First-principles data

Q: What does r²SCAN+rVV10 shifted to the HSE06 gap give for C2H6O in Pc?
A: The onset of direct absorption at 1 per μm is 7.98 eV, the calculated onset above band gap is 0.25 eV, the onset of direct absorption at 10 per μm is 9.03 eV, the direct absorption at 589 nm is 0.00 per μm and the efficiency of an ideal solar cell 0.5 μm thick by direct absorption is 0.0 %.

Task: estimate the r2SCAN meta-GGA result for Na3AlF7 in P-1.
Answer: volume 11.8 Å³/atom

Task: estimate the r2SCAN meta-GGA result for Ag₂Zn₄Ga in C2/m.
Answer: absorption of a small sphere in water (400 to 700 nm) 9.7 μm²/μm³ and absorption of a small sphere in water (700 to 1350 nm) 3.4 μm²/μm³

Task: estimate the r2SCAN meta-GGA result for NiHg in Pm-3m.
Answer: electrons per atom (filled shells, Ni 3d) 9.1, band centre from the Fermi level (filled shells, Ni 3d) -1.30 eV, electrons per atom (filled shells, Hg 5d) 9.9 and band centre from the Fermi level (filled shells, Hg 5d) -7.89 eV

Q: What does r2SCAN meta-GGA give for Cs₃WH₇ in Fmm2?
A: The field gradient Vzz (W) is 19.0 ×10²¹ V/m² and the field gradient's asymmetry (W) is 0.10.

Q: What does r2SCAN meta-GGA give for iron oxyfluoride in Pmc2₁?
A: The Curie Weiss temperature is -1440 K.

Task: estimate the r²SCAN+rVV10 shifted to the HSE06 gap result for RbSmHgTe₃ in Cmcm.
Answer: refractive index at long wavelengths 2.73, electronic permittivity 7.45, refractive index at 589 nm 3.19, birefringence at long wavelengths 0.214, birefringence at 589 nm 0.331 and onset of direct absorption at 1 per μm 1.85 eV

Task: estimate the r²SCAN+rVV10 result for BaY2S4 in Cmcm.
Answer: field gradient Vzz (Ba) 7.27 ×10²¹ V/m², field gradient's asymmetry (Ba) 0.26, quadrupole coupling size (Ba) 41.5 MHz, highest NQR line (Ba) 21.0 MHz, field gradient Vzz (Y) -5.35 ×10²¹ V/m² and field gradient's asymmetry (Y) 0.43

Task: estimate the r2SCAN meta-GGA result for Zr₃Fe₈In in R3m.
Answer: resistivity times mean free path along worst axis 22.0 ×10⁻¹⁶ Ω m² and spin polarisation of current 49 %

Task: estimate the r²SCAN+rVV10 result for CdAt₂ in P-3m1.
Answer: electron density of states mass 0.14 m_e, effective density of conduction states at 300 K 1.3e+18 per cm³, distance to the next conduction band 2.32 eV, hole mass 0.70 m_e, hole density of states mass 4.0 m_e and effective density of valence states at 300 K 2e+20 per cm³

Task: estimate the r2SCAN meta-GGA result for TlClO4 in Pnma.
Answer: volume 16.7 Å³/atom
In experiments on it, the volume is 17.02 Å³/atom (diffraction).

Task: estimate the r2SCAN meta-GGA result for Y3ZnAl2 in P4/mmm.
Answer: nearest neighbours (Y–Zn) 3.07 Å and nearest neighbours (Y–Al) 3.12 Å

Task: estimate the r²SCAN+rVV10 result for Cu₃MoCl₉ in Cc.
Answer: spin polarisation at Fermi level 100 %

Task: estimate the r²SCAN+rVV10 result for PbEu₂S₃ in P-3m1.
Answer: wavelength (dip in reflectance) 510 nm and reflectance (dip in reflectance) 18 %

Task: estimate the r²SCAN+rVV10 result for Ag2InCl5 in Cm.
Answer: electron mass (at 6° from the normal to the bc plane) 0.42 m_e and electron mass (across that direction) 0.46 m_e

Task: estimate the r2SCAN meta-GGA result for RbAgH₂ in I-42d.
Answer: distance to the next valence band 0.27 eV

Task: estimate the r2SCAN meta-GGA result for Na₃Y₂RhO₆ in C2/m.
Answer: distance to the next valence band 0.01 eV

Q: What does GW (G₀W₀@r²SCAN) give for strontium nitride hydride in R-3m?
A: The calculated band gap is 2.98 eV.

Q: What does r²SCAN+rVV10 give for C₁₆H₁₃N₃S₂ in P2₁?
A: The mean Bader charge (C) is 0.13 e, the mean Bader charge (H) is 0.09 e, the mean Bader charge (N) is -1.23 e and the mean Bader charge (S) is 0.21 e.

Task: estimate the r²SCAN+U+rVV10 result for MgNiI4 in P2/m.
Answer: electron mass (along b) 1.8 m_e, electron mass (at 15° from [10−1]) 24 m_e and electron mass (at 13° from [101]) 32 m_e

Q: What does r2SCAN meta-GGA give for Y₂RuIr in Fm-3m?
A: The plasma frequency is 6.56 eV, the rms Fermi velocity is 8.60 ×10⁵ m/s and the resistivity times mean free path is 10.1 ×10⁻¹⁶ Ω m².

Q: What does r²SCAN+U shifted to the HSE06 gap give for V₂SiO₅ in Fddd?
A: The refractive index at 589 nm (along a) is 2.06, the refractive index at 589 nm (along b) is 1.97 and the refractive index at 589 nm (along c) is 1.95.

Q: What does r²SCAN+rVV10 give for K₄PaPu₃Te₈ in R-3m?
A: The calculated whole band gap of the insulating spin is 2.28 eV.

Q: What does r2SCAN meta-GGA give for Ra₂CmF₈ in C2/m?
A: The nearest neighbours (Cm–F) is 2.15 Å, the nearest neighbours (F–F) is 2.42 Å and the nearest neighbours (Ra–F) is 2.70 Å.